DFT results

Nb6BaO16 (Amm2) was studied in HSE06, where its calculated lowest direct bandgap equals 3.828 eV.

CdRuGa (Cmcm) was studied in PBEsol, where its volume equals 16.5 Å³ per atom.

Within LDA, C12H4F4Cl2O2 (P-1) (remark: doubtful) is found to have a CBM effective mass of 3.13 m_0.

GaMg2N (R-3m) was studied in BEEF-vdW, where its K0 equals 58 GPa.

Within PBEsol+DMFT, Mn14FeGa (Amm2) is found to have a largest paramagnetic-state d-shell local moment at long times of 0.800 μB, a maximum short-time (τ = 0) d-shell moment of 2.183 μB and a QP mass enhancement of 1.734.

R-niobium(V) oxide was studied in GW (G0W0@r²SCAN), where its calculated energy band gap equals 3.59 eV. In the lab, Nb2O5 (amorphous) shows a band gap of 3.4 eV.

Ga4In3Sb4As3 (R3m) was studied in PBEsol, where its formation enthalpy equals -0.11 eV/atom.

Within r2SCAN, vanadium dioxide (VO2) (Fm-3m) is found to have a volume of 8.8 Å³ per atom. Measurements on VO2 (P21/c) find a volume of 9.84 Å³/atom (diffraction).

Within HSE06, BiSnCaBaO6 (F-43m) (at 12 gigapascals) is found to have an electronic DOS in a window of about ±0.2 eV centered on the Fermi energy of 0.090 states/eV per atom.

Within evGW0@r²SCAN, a two-dimensional crystal of ordered WS1.5Te0.5 is found to have a calculated lowest direct bandgap of 2.605 eV.

Within SevenNet-0 (machine-learned potential), La4SbS7 (P-4m2) is found to have a volume of 23.9 Å³ per atom.

UCu2P2O10 (C2/m) was studied in HISS (remark: doubtful), where its CBM effective mass equals 2.92 m_0.